Simulation summary

As4Ta5 in I4/m by r2SCAN -> volumetric mass density 12.00 g/cm³, ΔE vs. competing phases -13 meV/atom, cohesive energy 6.29 eV atom⁻¹, DOS at E_F 0.29 per eV per atom
GaLaLi2S4 in I-42m by DD-r2SCANH with spin-orbit coupling -> DD-r²SCANH direct–fundamental gap difference E_g,dir − E_g 0.12 eV
BaSbSr in I4/mmm by r2SCAN+rVV10 -> volume 40 Å³/atom
ClSeSr in C2/m by vdW-DF-cx -> E_form -1.9 eV atom⁻¹
Si: silicon with 1 F and 1 Sn added, and 3 Si removed, in charge state −1, structure 31ca30 by PBEsol -> total energy change from the initial state -0.77 eV
CsPd2Sb2 in I4/mmm by r2SCAN+rVV10 -> magnetic moment 0.0 μ_B/atom
LuCu2 in I4/mmm by r2SCAN -> volume 16 Å³/atom
Au3NbTe4 in P-43m by r2SCAN+rVV10 -> E_form -0.2 eV atom⁻¹
Al contact on Si(110) with 3 monolayers of AlP in between by PBE -> Φ_Bn 1.05 eV, log10 of the midgap density of states 13.17 per eV and cm², interfacial separation energy 1.80 J/m^2
InPt2Sn2 in P63/mmc by r2SCAN -> volume 21 Å³/atom
Σ5(210) grain boundary in copper with co-segregated boron and niobium by PBE -> interfacial separation energy 2.98 J/m^2, solute segregation energy -1.69 eV per solute, ΔE_seg of the most weakly bound solute -2.06 eV, grain boundary excess length 0.951 Å
CaO7P2Zn in C2 by r2SCAN -> volume 12 Å³/atom
PtTe in R-3m, (0001) surface by r2SCAN+rVV10 -> electron work function 4.8 eV
Br4K2Sr in I-42d by DD-r2SCANH with spin-orbit coupling -> calculated energy gap 7.0 eV
GeK2O6Te in R3 by r2SCAN -> volume 14 Å³/atom
Ba in 10 nm of Al7Ga14In15N36 by HSE06 configuration-coordinate curves, with band edges from PBE+U shifted to HSE06 -> energy barrier for electron capture 0.108 eV
Hg4SF6 in Fd-3m, ion: F, by: vacancy, directions: 3 by r2SCAN (on a learned potential's structures, which DFT didn't relax again where its forces were small, with any size correction from that potential's own relaxations) -> 3D F vacancy migration barrier 0.34 eV
Ir2Ni3OsPt2 in P4/nmm by r2SCAN -> volumetric mass density 17.92 g/cm³, ΔE vs. competing phases 27 meV/atom, cohesive energy 6.01 eV atom⁻¹, DOS at E_F 0.99 per eV per atom
CaCu2Ni4 in P42/mnm by r2SCAN -> E_form 0.0 eV atom⁻¹
Au5InK3 in Imma by r2SCAN+rVV10 -> volume 25 Å³/atom; vs observed: volume = 25.80 Å³/atom (293 K, diffraction)
InGaS3 in Cmc21, (010) surface by HSE06, with the vacuum from r2SCAN+rVV10 -> ionization energy of the lowest-energy surface (HSE06) 7.33 eV, depth of the HSE06 conduction band minimum below the vacuum level 4.56 eV
Ba5Cd4Zn6O15 in Immm by r2SCAN -> volume 14 Å³/atom
FHMg(011) slab in Pmn21 by r2SCAN+rVV10 -> surface energy γ 0.8 J/m^2
MgO: MgO with 2 B, 1 C and 2 O added, and 2 Mg removed, structure 5e1156 by r2SCAN -> total energy change from the initial state 0.25 eV